First-principles data

ordered Cs0.75Rb0.25AsH (P1, triclinic) by HSE06 → volume 29.8 Å³/atom
Rb3AuBr2 (I4/mmm) by MS1 → volume 43.8 Å³/atom
W3As4 (I4/mmm, tetragonal) by PBEsol → volume 15.8 Å³/atom
Ta4W4CuRu (Cmmm, orthorhombic) by MACE-MPA-0 (machine-learned potential) → volume 16.3 Å³/atom
ordered Y2Al0.5Ga0.5Si2 (C2/m, monoclinic) by r²SCAN-L → volume 20.2 Å³/atom
Y3InN (Pm-3m), +2.25% biaxial strain in the (001) plane by HSE06 → volume 22.9 Å³/atom
BaYAgTe3 (Cmcm) by r2SCAN → volume 32.8 Å³/atom; vs expt.: volume = 31.42 Å³/atom (diffraction)
Zn2SSe (I-42d), +1% biaxial strain in the (110) plane by r²SCAN-L → volume 21.5 Å³/atom
Sn4CdSe5 (I4/m) by LDA → volume 24.9 Å³/atom
AgGaGeSe4 (I-4), +1.2% uniaxial strain along [100] by PET-OMat-S (machine-learned potential) → volume 26.6 Å³/atom
TiTaNi2Al4 (Pmm2, orthorhombic), -1% uniaxial strain along [001] by r2SCAN → volume 14.3 Å³/atom
Ti7Al (P4/mmm, tetragonal) by r2SCAN → volume 17.0 Å³/atom